Simulation summary

DFT (r2SCAN) predicts that ReW3(221) [Pm-3n] has a work function of 4.50 eV. DFT (r2SCAN) gives a neutral In vacancy in Dy2InSe [P63/mmc] (remark: 4f moments left out) a change of the net moment by a vacancy of 0.00 μB. r2SCAN+U+rVV10 predicts that 2H-copper scandium oxide [P63/mmc] has a calculated band gap of 3.06 eV. Experimentally, CuScO2 (3-layer polytype, R-3m) has an optical gap of 3.88 eV (powder, UV-vis absorption spectra). r2SCAN+rVV10 gives HgSn3SbAs [P21/m] a calculated band gap of 0.00 eV.